Calculated properties

vdW-DF3-opt1 predicts that L10 NbIr has a volume of 15.7 Å³/atom. When it is measured, the volume is 15.67 Å³/atom (diffraction).
PBEsol predicts that ZrTaAlC (P63mc) has a volume of 15.4 Å³/atom.
r2SCAN gives SrMo2O4 (I41/amd) a volume of 13.0 Å³/atom.
SG4 gives In4Sn (C2/m) a volume of 25.6 Å³/atom.
HISS predicts that Na2LiZr3Rh3Sn3 (Imm2) has a volume of 17.3 Å³/atom.
r2SCAN gives Co4AlInGaGe (Pmm2) a volume of 12.5 Å³/atom.
r2SCAN predicts that SrCa2TeO6 (R-3) has a volume of 14.3 Å³/atom.
PBEsol gives caesium tin bromide (I4/mcm) a volume of 37.8 Å³/atom.
r2SCAN predicts that TiIn (Pmma) has a volume of 19.2 Å³/atom.
HSE06 predicts that Cu2Ag (P4/nmm) has a volume of 14.6 Å³/atom.
LDA gives Ba2Zn2AsSbF2 (P4mm) a volume of 21.3 Å³/atom.
HSE03+SOC gives Ta2MoN3 (P-62c) a volume of 11.1 Å³/atom.
TM gives CdBe3S3Se (Pmm2) (-1.5% uniaxial deformation along [100]) a volume of 17.1 Å³/atom.
HSE06 predicts that LaScMo10 (I4/mmm) has a volume of 16.8 Å³/atom.
HISS+SOC gives CdInNO (Pmc21) a volume of 15.6 Å³/atom.
SevenNet-0 (machine-learned potential) gives NbAsS (Immm) (-3% uniaxial strain along [001]) a volume of 17.6 Å³/atom.